* Se4 Ta1 Zr1, 2D sheet: DFT-LDA E_vac − E_F 5.20 eV
* Ge3 Hf3 N8 (P-6): rSCAN calculated smallest valence-to-conduction band gap at the same k-point 2.039 eV
* rock-salt titanium monocarbide (Fm-3m): GGA-PBE mean atomic volume 10.2 A^3/atom [observed: volume = 10.13 Å³/atom (diffraction)]
* Mn6 N2 Pt1 Ru1 (P4/mmm), +1.5% biaxial strain in the (001) plane: r²SCAN calculated band gap 0.00 eV
* 8H-carborundum, started as P63mc (form 1): PET-OMAD-S (machine-learned potential) mean atomic volume 10.3 A^3/atom [observed: volume = 10.34 Å³/atom (8-layer polytype, diffraction)]
* O4 Te1 Ti1 (Cmmm): SevenNet-l3i5 (machine-learned potential) lowest zone-centre optic mode frequency (negative when imaginary) -314.3 1/cm
* C8 Si7 Ta1 (R3m): MACE-MPA-0 (machine-learned potential) (remark: without LO-TO splitting) ω_max(Γ) 861 1/cm
* B12 C2 Co1 (R-3m): GGA-PBE mean atomic volume 7.6 A^3/atom
* Li2ZrTeO6 (R3), +1.6% biaxial strain in the (0001) plane: r2SCAN+D3(BJ)-ATM+SOC mean atomic volume 10.8 A^3/atom [observed: unstrained Li2ZrTeO6 (R3): volume = 10.69 Å³/atom (diffraction)]
* H1 Ni1 Ta1 (Cm), on the lattice of TaVH: DFT-LDA near-Fermi-level density of states (DOS, window half-width ≈ 0.2 eV) 0.660 states/eV per atom, mean carrier speed at the Fermi energy 3.345 10⁵ m/s
* AlBNP (P-6m2): PET-OMAD-S+D3(BJ) (machine-learned potential) (remark: doubtful: it relaxed to a cell whose proportions differ from the given one's by over 8%) mean atomic volume 14.4 A^3/atom
* Al1 Bi3 In2 (P3m1): MACE-MPA-0 (machine-learned potential) mean atomic volume 37.2 A^3/atom
* Ge4 Ni3 Pt1 (P4/mmm): PET-OMat-S (machine-learned potential) lowest zone-centre optic mode frequency (negative when imaginary) 14.75 1/cm
* Pt1 Se4 V1 (P-3m1), on the lattice of SnPtSe4: PBE+D3(BJ) avg. NN distance r_NN 2.564 Å, ⟨d_NN⟩ (V site, 6-fold coordination) 2.586 Å
* Ba1 P1 S3 (P21/c): r²SCAN calculated smallest valence-to-conduction band gap at the same k-point 3.472 eV [observed: band gap = 4.3 eV (powder, 295 K, UV-vis diffuse reflectance)]
* SiGe (Pmna): GGA-PBE calculated smallest valence-to-conduction band gap at the same k-point 0.590 eV
* Mo2 Si6 W1 (C222), +1% biaxial strain in the (010) plane: GGA-PBEsol mean atomic volume 13.4 A^3/atom
* trirutile-type magnesium ditantalate: GGA-PBEsol heat of formation -2.94 eV atom⁻¹
* Al1 O3 Ti1 (R3c): DFT-LDA total magnetic moment per atom 0.20 μ_B/atom
* Ga1 In1 N3 Sc1 (P3m1), -2.4% biaxial strain in the (10-10) plane: GGA-PBE mean atomic volume 11.2 A^3/atom
* Ag1 Cl2 Cu1 (P3m1), +2.4% biaxial strain in the (0001) plane: PET-OMat-S (machine-learned potential) (remark: without LO-TO splitting) ω_max(Γ) 234 1/cm
* In2GaAsSb2 (Pmn21): PET-OMat-S (machine-learned potential) θ_D from the mean sound velocity 216.7 K
* Cu1 O8 S2 Sb1 (Pm): GGA-PBEsol heat of formation -1.20 eV atom⁻¹
* Ti2Fe2Hf2Ge5 (Ibam): GGA-PBE heat of formation -0.50 eV atom⁻¹